Q: What does DFT (r2SCAN) give for NaSiBO₄ in Cc?
A: The cell volume per atom is 10.3 Å3/atom.
In the lab, NaSiBO4 (P63) shows a volume of 10.25 Å³/atom (diffraction).

Task: estimate the DFT (r2SCAN) result for BaCaZnGa₂SnO₈ in Pc.
Answer: cell volume per atom 14.6 Å3/atom

Task: estimate the DFT (r2SCAN) result for the (011̄2) Lu₂O₃ surface in R3̄c.
Answer: specific surface energy 1.34 J m-2

Task: estimate the DFT (r2SCAN) result for Ca₃YS₄ in Pmmm.
Answer: total magnetic moment per atom 0.00 Bohr magnetons per atom

Task: estimate the DFT (r2SCAN) result for the (101̄0) NiAs-type TiAs surface.
Answer: ΔE_NH₂* (r2SCAN) -1.65 eV

Q: What does r2SCAN+U+rVV10 give for Co(H₂PO₂)Cl·H₂O in Pbca?
A: The exfoliation energy is 16.9 meV Å⁻².

Task: estimate the r2SCAN+rVV10 result for PdTeSe in P3m1.
Answer: exfoliation energy 40.7 meV Å⁻² and exfoliation energy per unit area without the van der Waals term 19.6 meV Å⁻²

Task: estimate the hybrid DFT (HSE06) result for Cs₃Ga₉Al₄As₁₀ in Pm3̄.
Answer: calculated direct gap E_g^dir 0.08 eV

Task: estimate the DFT (r2SCAN) result for the (112̄4) LaCuSi surface in P6₃/mmc.
Answer: specific surface energy 1.18 J m-2

Q: What does DFT (r2SCAN) give for InRe₃N₆ in P6₃22?
A: The shear modulus of elasticity is 111 GPa and the elastic modulus is 280 GPa.

Task: estimate the r2SCAN+rVV10 result for Ca₃La₂Cu₆ in R3̄m.
Answer: B_0 39 GPa

Task: estimate the DFT (r2SCAN) result for CuReN₂ in P6̄m2.
Answer: ρ 10.80 g/cm³, E_hull (compound itself excluded from the hull) -126 meV atom⁻¹ and cohesion energy 5.42 eV per atom

Task: estimate the DFT (r2SCAN) result for the (001) KNH₂ surface in P2₁/m.
Answer: ionization potential (IP) 4.01 eV

Q: What does r2SCAN+U+rVV10 give for VSbO₅ in C2/c?
A: The calculated direct gap E_g^dir is 2.40 eV.

Task: estimate the DFT (r2SCAN) result for Ti7TaC8 in Fm-3m.
Answer: shear modulus of elasticity 206 GPa and elastic modulus 494 GPa

Task: estimate the hybrid DFT (HSE06) result for LiMgZnBeScSe₅ in Pm.
Answer: calculated band gap E_g 2.19 eV